Calculated properties

| Formula | Space group | Method | Longitudinal wave velocity vl [km/s] | S-wave velocity VS [km/s] | ΘD [K] | lab value |
|---|---|---|---|---|---|---|
| tetragonal AuLaSb2 | #129 | AM05 | 3.51 | 1.87 | 210 | - |
| bcc sodium | - | BEEF-vdW | 3.18 | 1.47 | 130 | longitudinal speed of sound 3310 m/s (bcc), transverse speed of sound 1.7 km/s (293 K), Debye temperature 158 K (bcc) |
| cubic potassium (K) | #229 | MS2 | 2.46 | 1.22 | 90.0 | longitudinal speed of sound 2.47 km/s (293 K), transverse speed of sound 1.22 km/s (293 K), Debye temperature 91 K (compiled low-temperature limit) |
| cubic lithium metal (Li) | #229 | r2SCAN+D4 | 5.90 | 2.87 | 312 | longitudinal speed of sound 6030 m/s (bcc, 293 K), transverse speed of sound 2820 m/s (at 12 MHz), Debye temperature 344 K (bcc) |